Computed values

[DD-RSH-CAM] AgNCO (P2_1/m): computed largest eigenvalue gap in the neighborhood of the Fermi level = 5.928 eV, computed gap between the highest occupied and lowest unoccupied levels = 5.928 eV
[N12-SX] chalcopyrite CuAlSe2 (I-42d), Ag substituting for Cu, 10% Ag (remark: doubtful: the k-mesh, or the interpolation on it, may be too coarse): computed largest eigenvalue gap in the neighborhood of the Fermi level = 2.366 eV, computed gap between the highest occupied and lowest unoccupied levels = 2.366 eV [measured: undoped CuAlSe2 (chalcopyrite, I-42d): band gap = 2.7 eV (298 K)]
[DD-RSH-CAM] Ca2MnO3 (P-3m1), indium incorporated on the manganese sublattice (In(Mn)), substitution level 1/4 (remark: doubtful: the moment doesn't fit the electron count, so bands are partly filled on this k-mesh): computed largest eigenvalue gap in the neighborhood of the Fermi level = 3.495 eV, computed gap between the highest occupied and lowest unoccupied levels = 0.000 eV, net magnetic moment of the simulation cell (spin only) = 14.5 μ_B, largest local spin magnetic moment μ_spin = 4.679 μ_B
[DFT (r2SCAN)] Mg3Cd4S4Se3 (P1), tellurium incorporated on the sulfur sublattice (Te(S)) (next to 1 Cd and 3 Mg), substitution level 1/8: computed largest eigenvalue gap in the neighborhood of the Fermi level = 1.960 eV, computed gap between the highest occupied and lowest unoccupied levels = 1.960 eV
[DFT (PBEsol)] Mg3CdSn2O8 (Imm2), N substituting for O (next to 1 Cd, 2 Mg and 1 Sn), 1 in 16 (remark: doubtful): computed largest eigenvalue gap in the neighborhood of the Fermi level = 0.771 eV
[SOGGA] Cu2CdSiS4 (Pmn2_1): computed largest eigenvalue gap in the neighborhood of the Fermi level = 1.006 eV, computed gap between the highest occupied and lowest unoccupied levels = 1.006 eV [measured: band gap = 2.45 eV (wurtz-stannite, 300 K, indirect)]
[r2SCAN+D3(BJ)] orthorhombic MgGeN2, zinc incorporated on the magnesium sublattice (Zn(Mg)), substitution level 1/8: computed largest eigenvalue gap in the neighborhood of the Fermi level = 3.263 eV, computed gap between the highest occupied and lowest unoccupied levels = 3.263 eV [measured: MgGeN2 (Pna21): band gap = 4.28 eV (film, optical transmittance)]
[TASK] Sr2AlNbO6 (Fm-3m), Ga substituting for Nb, 1 in 4: computed largest eigenvalue gap in the neighborhood of the Fermi level = 3.679 eV, computed gap between the highest occupied and lowest unoccupied levels = 0.000 eV
[DFT (PBEsol)] MnAlF5 (Cmcm), gallium incorporated on the aluminum sublattice (Ga(Al)), substitution level 1/6: computed largest eigenvalue gap in the neighborhood of the Fermi level = 2.311 eV, computed gap between the highest occupied and lowest unoccupied levels = 2.311 eV
[HISS] cubic Zr3N4, lead incorporated on the zirconium sublattice (Pb(Zr)), substitution level 1/12: computed largest eigenvalue gap in the neighborhood of the Fermi level = 2.072 eV, computed gap between the highest occupied and lowest unoccupied levels = 2.072 eV [measured: undoped Zr3N4 (cubic Th3P4 type, I-43d): band gap = 1.6 eV (direct; spectroscopy combined with theory, soft X-ray spectroscopy)]
[AM05] Sn3PO4F3 (P1): computed largest eigenvalue gap in the neighborhood of the Fermi level = 3.882 eV, computed gap between the highest occupied and lowest unoccupied levels = 3.882 eV [measured: Sn3PO4F3 (R3): band gap = 4.31 eV (powder, 295 K, diffuse reflectance)]
[HSE12s] coesite (SiO2) (C2/c), Bi substituting for Si (site 2 of 2), 1 in 8: computed largest eigenvalue gap in the neighborhood of the Fermi level = 4.056 eV, computed gap between the highest occupied and lowest unoccupied levels = 1.787 eV, net magnetic moment of the simulation cell (spin only) = 1 μ_B, largest local spin magnetic moment μ_spin = 0.268 μ_B [measured: undoped SiO2 (phase not stated): band gap = 9.0 eV (indirect)]
[r2SCAN+rVV10] Sr3GeSe4 (Pmn2_1), neutral germanium vacancy (V(Ge)), 32-atom supercell (remark: doubtful: the cell, or its vacuum, may be too small for this result): computed largest eigenvalue gap in the neighborhood of the Fermi level = 1.048 eV, computed gap between the highest occupied and lowest unoccupied levels = 0.544 eV
[hybrid DFT (HSE06)] CsMgH3 (R-3m), sodium incorporated on the magnesium sublattice (Na(Mg)) (site 1 of 2), with 16.7% sodium: computed largest eigenvalue gap in the neighborhood of the Fermi level = 3.342 eV, computed gap between the highest occupied and lowest unoccupied levels = 0.000 eV, net magnetic moment of the simulation cell (spin only) = 1 μ_B, largest local spin magnetic moment μ_spin = 0.091 μ_B
[DSH] YCuS2 (P2_12_12_1), nitrogen incorporated on the sulfur sublattice (N(S)) (site 1 of 2), substitution level 1/16 (remark: doubtful): computed largest eigenvalue gap in the neighborhood of the Fermi level = 1.916 eV
[hybrid DFT (HSE06)] RbAlS2 (C2): computed largest eigenvalue gap in the neighborhood of the Fermi level = 4.285 eV, computed gap between the highest occupied and lowest unoccupied levels = 4.285 eV
[LDA+U] trirutile-type NiTa2O6, manganese incorporated on the tantalum sublattice (Mn(Ta)), substitution level 1/8 (remark: doubtful: the moment doesn't fit the electron count, so bands are partly filled on this k-mesh): computed largest eigenvalue gap in the neighborhood of the Fermi level = 1.184 eV, computed gap between the highest occupied and lowest unoccupied levels = 0.000 eV
[DFT (PBEsol)] AgBC4N4 (P-43m), Pt substituting for Ag, 1 in 4: computed largest eigenvalue gap in the neighborhood of the Fermi level = 1.497 eV, computed gap between the highest occupied and lowest unoccupied levels = 0.711 eV
[HSE06+D3(BJ)] Sb2S2Se (R3m), As substituting for Se, 1 in 7: computed largest eigenvalue gap in the neighborhood of the Fermi level = 0.584 eV, computed gap between the highest occupied and lowest unoccupied levels = 0.000 eV [measured: Sb2S2Se (alloy, Pnma): band gap = 1.42 eV (film, optical transmission)]
[hybrid DFT (HSE06)] K2ScInO4 (P2/m), phosphorus incorporated on the oxygen sublattice (P(O)) (next to 2 In and 1 Sc), substitution level 1/16: computed largest eigenvalue gap in the neighborhood of the Fermi level = 1.790 eV, computed gap between the highest occupied and lowest unoccupied levels = 1.413 eV, net magnetic moment of the simulation cell (spin only) = 1 μ_B, largest local spin magnetic moment μ_spin = 0.506 μ_B
[DFT (PBEsol)] Ag2PbSnCl6 (R3): computed largest eigenvalue gap in the neighborhood of the Fermi level = 2.628 eV, computed gap between the highest occupied and lowest unoccupied levels = 2.628 eV
[hybrid DFT (HSE06)] NiC2N2S2 (C2/m): computed largest eigenvalue gap in the neighborhood of the Fermi level = 2.769 eV, computed gap between the highest occupied and lowest unoccupied levels = 2.769 eV, largest local spin magnetic moment μ_spin = 1.567 μ_B [measured: band gap = 2.5 eV (powder, diffuse reflectance), ordered moment = 1.75 μB (for Ni, at 1.5 K, by neutron diffraction, on a powder)]
[r2SCAN+rVV10] Ca2CoCuN2 (Pmmm), neutral N vacancy (next to 2 Co), 24-atom cell: computed largest eigenvalue gap in the neighborhood of the Fermi level = 0.357 eV, computed gap between the highest occupied and lowest unoccupied levels = 0.000 eV
[r2SCAN+rVV10] Cs4Fe2O5 (C2/c), germanium incorporated on the iron sublattice (Ge(Fe)), substitution level 1/8 (remark: not the ground state): computed largest eigenvalue gap in the neighborhood of the Fermi level = 0.951 eV, computed gap between the highest occupied and lowest unoccupied levels = 0.079 eV
[mBEEF] Mg2SiO4 (Cmc21), Ti substituting for Si, 1 in 10: computed largest eigenvalue gap in the neighborhood of the Fermi level = 3.269 eV, computed gap between the highest occupied and lowest unoccupied levels = 3.269 eV [measured: undoped Mg2SiO4 (forsterite, Pnma): band gap = 8.7 eV (300 K, normal-incidence specular reflectance)]
[DD-PBE0] TiV2MoO10 (P4): computed largest eigenvalue gap in the neighborhood of the Fermi level = 2.897 eV, computed gap between the highest occupied and lowest unoccupied levels = 2.897 eV
[hybrid DFT (HSE06)] AgIn2Po3At (P1), zinc incorporated on the indium sublattice (Zn(In)) (next to 4 Po), substitution level 1/8: computed largest eigenvalue gap in the neighborhood of the Fermi level = 0.331 eV, computed gap between the highest occupied and lowest unoccupied levels = 0.000 eV
[PBEsol+D3(BJ)] Rb2HgO2 (I4/mmm), lithium incorporated on the mercury sublattice (Li(Hg)), substitution level 1/9: computed largest eigenvalue gap in the neighborhood of the Fermi level = 1.916 eV, computed gap between the highest occupied and lowest unoccupied levels = 0.000 eV
[hybrid DFT (HSE06)] CsLaCdTe3 (Cmcm), Se substituting for Te (4-fold site), 1 in 18: computed largest eigenvalue gap in the neighborhood of the Fermi level = 2.473 eV, computed gap between the highest occupied and lowest unoccupied levels = 2.473 eV
[DFT (r2SCAN)] ordered ZnSn0.5Ge0.5P2 (I-4), indium incorporated on the zinc sublattice (In(Zn)) (site 2 of 2), substitution level 1/10: computed largest eigenvalue gap in the neighborhood of the Fermi level = 1.323 eV, computed gap between the highest occupied and lowest unoccupied levels = 0.000 eV
[r2SCAN0] Ca2MnSe3 (Cmcm), gallium incorporated on the manganese sublattice (Ga(Mn)), substitution level 1/6 (remark: doubtful): computed largest eigenvalue gap in the neighborhood of the Fermi level = 1.758 eV
[hybrid DFT (HSE06)] GeS2 (I-42d), tellurium incorporated on the sulfur sublattice (Te(S)), with 3.12% tellurium: computed largest eigenvalue gap in the neighborhood of the Fermi level = 3.049 eV, computed gap between the highest occupied and lowest unoccupied levels = 3.049 eV [measured: undoped GeS2 (amorphous, glass): optical gap = 3.2 eV (approximate)]